compound	space group	case	functional	remark	result	experiment
AlInCaSe4	I-4, tetragonal	-	SevenNet-0 (machine-learned potential)	doubtful: it relaxed to a cell whose proportions differ from the given one's by over 8%	volume 31.4 Å³ per atom	-
TiCu2Se2Te	Imm2, orthorhombic	under biaxial strain of +3% in the (001) plane	LDA	doubtful: the gap is so narrow that the bands may be inverted	hole mass (harmonic mean over directions) 0.526 m_e	-
GaCe	Cmcm, orthorhombic	-	PBEsol	-	mean Fermi velocity 0.672 10⁵ m/s; spin polarisation near the Fermi level 73.09 %; largest spin moment on one atom 0.592 μB	-
In2Ni5	Cccm, orthorhombic	-	HSE12s	-	density of states within about 0.4 eV of the Fermi level 0.414 states/eV per atom	-
Mo3Se4	R-3m	-	PBEsol+DMFT	not the ground state	theoretical band gap 0.00 eV	Mo3Se4 (Chevrel phase, R-3): band gap = 0 eV (a metal, no gap)
GaZn8Ti10Ge	I4/mmm, tetragonal	-	PBEsol	-	density of states within about 0.4 eV of the Fermi level 0.945 states/eV per atom	-
anti-ThCr2Si2-type BiGd2O2	-	+4.5% shear, axes [001] and [100]	r2SCAN	-	density of states within about 0.2 eV of the Fermi level 0.128 states/eV per atom; spin polarisation near the Fermi level -3.24 %; largest spin moment on one atom 6.912 μB; energy relative to the unstrained cell 3.150 meV/atom; shear stress 1.076 GPa	-
BaAg2MnS4	I222	+2.25% shear strain between [001] and [100]	PBEsol+DMFT	-	largest lasting moment of a d shell in the paramagnet 3.314 μB; largest instantaneous moment of a d shell 3.539 μB	-
Ge2S3Te	-	free-standing 2D crystal, under an in-plane biaxial strain of +1.6%	SCAN+rVV10	-	density of states within about 0.2 eV of the Fermi level 0.208 states/eV per atom	-
SnAg2Cl6	R-3, rhombohedral	under biaxial strain of -2% in the (0001) plane	PBEsol+D3	-	theoretical band gap 1.64 eV	-
TlAlF6	R-3	-	HSE06	-	volume 13.6 Å³ per atom	-
Mn5WSc4	P4/mmm, tetragonal	-	PBEsol	without LO-TO splitting	top optical phonon 269 cm⁻¹	-
Cd5S2Se2Te	P1	Cm order with 47% unlike pairs	HSE06	doubtful: it includes the strain energy of another functional's geometry	energy relative to the C2/m order 0.563 meV/atom	-
GeSeTe	-	sheet, +1% biaxial strain in its plane	vdW-DF-cx	-	density of states within about 0.2 eV of the Fermi level 0.588 states/eV per atom; energy relative to the unstrained cell 2.359 meV/atom; mean in-plane stress, positive in tension 0.859 N/m	-
MoRh2Al3	P4/mmm	-	HLE17	-	density of states within about 0.2 eV of the Fermi level 0.490 states/eV per atom; spin polarisation near the Fermi level 28.47 %; largest spin moment on one atom 1.151 μB	-
Pt2HfSe4Te2	Cm, monoclinic	under biaxial strain of +2% in the (001) plane	r2SCAN+D3(BJ)	-	density of states within about 0.2 eV of the Fermi level 0.123 states/eV per atom; energy relative to the unstrained cell 7.412 meV/atom; mean in-plane stress, positive in tension 2.407 GPa	-
Bi2Se2Te	R3m	-	GW (G0W0@r2SCAN)	-	theoretical smallest direct gap 0.727 eV	Bi2Se2Te (alloy, R-3m): band gap = 0.25 eV (ARPES at 10-80 K)
Ta2Pb	I4/mmm	-	PBEsol	-	lowest optical phonon at the zone centre (negative if imaginary) 119.8 cm⁻¹	-
Sn2MgSe3	C2/m, monoclinic	C2/m-ordered	MACE-MPA-0 (machine-learned potential)	-	energy of formation -0.66 eV per atom	-
SnZn7	Fm-3m, cubic	-	r2SCAN	-	density of states within about 0.2 eV of the Fermi level 0.288 states/eV per atom	-
La3CP	Cmcm, orthorhombic	-	r2SCAN-L	-	theoretical band gap 0.00 eV	-
IrLaBa2O6	C2/m, monoclinic	under biaxial strain of +1% in the (001) plane	HSE06	-	net moment 0.20 μB per atom	-
Mn2SSe2	R-3m, rhombohedral	-	HSE06	-	theoretical band gap 0.00 eV	-
Pd5Ag2Te	I4mm	-2.4% uniaxial strain along [001]	r2SCAN	-	volume 16.5 Å³ per atom	-
MgCdS2	Amm2	-	PET-MAD-S 1.6 (machine-learned potential)	-	volume 25.1 Å³ per atom	-
CoPdAu2In	P3m1	+1% uniaxial strain along [0001]	HSE06	-	density of states within about 0.4 eV of the Fermi level 0.367 states/eV per atom; largest spin moment on one atom 2.144 μB; energy relative to the unstrained cell 0.832 meV/atom; uniaxial stress, positive in tension 1.182 GPa	-
InVO4	I41/a	on the lattice of ScVO4	DD-RSH-CAM	-	theoretical band gap 4.18 eV	-
Sc4PAsBi2	P2/m	-3% biaxial strain in the (010) plane	r2SCAN	-	density of states within about 0.2 eV of the Fermi level 0.200 states/eV per atom; energy relative to the unstrained cell 21.79 meV/atom; mean in-plane stress, positive in tension -5.137 GPa	-
Mo2V3Zr2	R-3m, rhombohedral	-	PBEsol	-	bulk modulus 172 GPa	-
Fe2CuSe4	C2/m, monoclinic	-	PBEsol+SOC	-	net moment 0.22 μB per atom	-
FeSc3Se6	R-3, rhombohedral	-	PBEsol+SOC	-	net moment 0.39 μB per atom	-
GaZn3Sr	I4mm, tetragonal	under biaxial strain of +0.75% in the (110) plane	LDA	-	density of states within about 0.2 eV of the Fermi level 0.460 states/eV per atom	-